| Formula | Space group | expt. | Theory | Volume per atom [Å^3/atom] |
|---|---|---|---|---|
| LaSiBr | P-3m1 | - | optB86b-vdW | 27.4 |
| FrBa₂BiAt₂ | P3̄m1 | - | r2SCAN+rVV10 | 51.8 |
| Mg₃Pd₄Pt₂Cu₃ | P4̄m2 | - | r2SCAN | 14.2 |
| La₄PI₅ | C2/c | - | r2SCAN+rVV10 | 37.4 |
| HgPd₂S₃ | P3̄m1 | - | r2SCAN | 19.1 |
| V2O2(OH)3 | Cm | - | r2SCAN+U+rVV10 | 8.5 |
| MgAl2H8 | C2/m | - | vdW-DF-cx | 9.3 |
| BiHg₃Te₄Br | P6₃mc | - | r2SCAN+D4 | 33.6 |
| Tl₂Hg₃Se₄ | Pbcn | Tl2Hg3Se4 (C2/c): volume 27.26 Å³/atom (293 K, diffraction) | r2SCAN+rVV10 | 28.2 |
| PbCu₂O₂ | C2/c | volume 15.08 Å³/atom (diffraction) | r2SCAN | 15.0 |
| Pt₂RhTe₄ | P3̄m1 | - | r2SCAN+rVV10 | 22.4 |
| GdOsGa3 | Pm-3m | - | r2SCAN | 17.6 |